Computed values

GaAs, (110) face, 12.1 Å film; HSEsol; theoretical E_gap 1.5 eV; vs measured: bulk GaAs (F-43m): band gap 1.43 eV (bulk)
CrMoCN (P3m1), (11-20) face, 7.0 Å film; vdW-DF-cx (remark: doubtful); theoretical E_gap 0.0 eV
TaNbO5 (P2_1/m), (010) face, 9.6 Å film; HSE06@PBE; theoretical E_gap 4.1 eV
tungstenite (WS2) (P6_3/mmc), two-dimensional crystal, 1 layer; hybrid DFT (HSE06); theoretical E_gap 2.4 eV; vs measured: WS2 (monolayer, P63/mmc): optical gap 2.03 eV (monolayer, 8 K, photoluminescence microscopy)
zincblende CdSe, (110) face, 4.3 Å film; GLLB-SC; theoretical E_gap 3.4 eV; vs measured: bulk CdSe (zincblende, F-43m): band gap 1.67 eV
wurtzite AlAs (P63mc), (10-10) surface, 17.4 Å film; HSE03; theoretical E_gap 2.0 eV; vs measured: bulk AlAs (F-43m): band gap 2.16 eV (298 K)
ZrTiTe2P, sheet; DFT (r2SCAN); theoretical E_gap 0.0 eV
In9Ga3Se6Te5S (P31m); HSE06@PBE (remark: doubtful: the gap is so narrow that the bands may be crossed or inverted); theoretical E_gap 0.1 eV
InGaPAs (Cm), (010) face, 6.2 Å film; DFT (r2SCAN); theoretical E_gap 1.3 eV
Sb4Te5Se (Cm), (010) face, 4.2 Å film; DFT (r2SCAN); theoretical E_gap 1.5 eV
SnSi3 (Pmn2_1); BLYP; theoretical E_gap 0.4 eV
12R-PbI2 (R-3m); PBE+D3(BJ); theoretical E_gap 2.2 eV; vs measured: PbI2 (hexagonal, P-3m1): band gap 2.3 eV (300 K, direct)
SnPtS2Se2 (Pm), two-dimensional crystal, 2 layers; hybrid DFT (HSE06); theoretical E_gap 1.6 eV
ScIn3O6 (Cm); hybrid DFT (HSE06); theoretical E_gap 3.4 eV
LiAgCl2 (R-3m), (11-20) face, 5.6 Å film; DFT (PBE); theoretical E_gap 2.3 eV
zinc-blende InP (F-43m); RPBE; theoretical E_gap 0.4 eV; vs measured: band gap 1.3 eV (p-type)
Sr2Pb3 (P4/mbm); optB88-vdW; theoretical E_gap 0.0 eV
SiGeO4 (P6_3mc); DFT (PBEsol); theoretical E_gap 3.8 eV
Y2InGaO6 (R3); HSE06@PBE; theoretical E_gap 4.5 eV
LaYO3 (P3m1), (11-20) face, 7.6 Å film; DFT-LDA; theoretical E_gap 2.9 eV
MgCd2SeTe2 (P3m1), (11-20) surface, 8.9 Å film; HSE06@PBE; theoretical E_gap 2.4 eV
Li3AlGa2S6 (C2), two-dimensional crystal, 3 layers; PBE+D3; theoretical E_gap 2.1 eV
Li4Mg4AsP3 (P-43m); DFT (PBEsol); theoretical E_gap 1.2 eV
w-BN (P6_3mc), (11-20) face, 11.5 Å film; DFT (PBEsol); theoretical E_gap 3.9 eV; vs measured: bulk BN (hexagonal (hBN), P63/mmc): optical gap 5.9 eV (electron energy loss spectroscopy)